Simulation summary

DFT (r2SCAN) predicts that CrF2 (space group P42/mnm) has a largest atomic magnetic moment of 3.14 Bohr magnetons, a magnetization of 1.12 T and a FM stabilisation energy against the most favourable competing order of 2 meV per magnetic atom. Experimentally, CrF2 (monoclinic distorted rutile, P21/c) has an ordered moment of 3.6 μB (for Cr, neutron powder diffraction). DFT (r2SCAN) gives CsVI₃ (space group P6₃/mmc) a largest atomic magnetic moment of 2.63 Bohr magnetons, a magnetization of 0.00 T and a FM stabilisation energy against the most favourable competing order of -69 meV per magnetic atom. As measured, it has an ordered moment of 1.6 μB (CsNiCl3 type, for V, extrapolated to 0 K). DFT-PBE predicts that BaGd₃O₄N (space group Cmc2₁) has a largest atomic magnetic moment of 6.78 Bohr magnetons, a magnetization of 0.00 T and a FM stabilisation energy against the most favourable competing order of -7 meV per magnetic atom. DFT (r2SCAN) predicts that MnSnS2 (space group Pmmn) has a largest atomic magnetic moment of 3.95 Bohr magnetons, a magnetization of 0.00 T and a FM stabilisation energy against the most favourable competing order of -495.3 meV per magnetic atom. r2SCAN+rVV10 predicts that Cu(AsF₆)F (space group Imma) has a largest atomic magnetic moment of 0.75 Bohr magnetons, a magnetization of 0.00 T and a FM stabilisation energy against the most favourable competing order of -27 meV per magnetic atom. DFT-PBE gives lithium iron sulfide (Li₂FeS₂) (space group P2/m) a largest atomic magnetic moment of 2.97 Bohr magnetons, a magnetization of 0.00 T and a FM stabilisation energy against the most favourable competing order of -97 meV per magnetic atom. r2SCAN+U gives Ba₆Fe₂O₉ (space group Cmmm) a largest atomic magnetic moment of 3.73 Bohr magnetons, a magnetization of 0.00 T and a FM stabilisation energy against the most favourable competing order of -209 meV per magnetic atom. r2SCAN+U+rVV10 predicts that KCrBr₃ (space group Cc) has a largest atomic magnetic moment of 3.57 Bohr magnetons, a magnetization of 0.00 T and a FM stabilisation energy against the most favourable competing order of -8 meV per magnetic atom. r2SCAN+rVV10 predicts that LiOsO₄ (space group P2/c) (remark: the magnetic order is undecided) has a largest atomic magnetic moment of 0.06 Bohr magnetons, a magnetization of 0.01 T, a magnitude of the spin polarisation P at the Fermi energy of 5 % and a FM stabilisation energy against the most favourable competing order of 0.0 meV per magnetic atom. r2SCAN+rVV10 predicts that MgBe₂MnTe₄ (space group I-42m) has a largest atomic magnetic moment of 4.34 Bohr magnetons, a magnetization of 0.00 T and a FM stabilisation energy against the most favourable competing order of -8.7 meV per magnetic atom. r2SCAN+U predicts that MnNbSbO₆ (space group P-42₁m) has a largest atomic magnetic moment of 4.19 Bohr magnetons, a magnetization of 0.00 T and a FM stabilisation energy against the most favourable competing order of -3 meV per magnetic atom. DFT (r2SCAN) gives ZrCuAl (space group Imma) a largest atomic magnetic moment of 0.60 Bohr magnetons, a magnetization of 0.25 T, a magnitude of the spin polarisation P at the Fermi energy of 3 % and a FM stabilisation energy against the most favourable competing order of 28 meV per magnetic atom.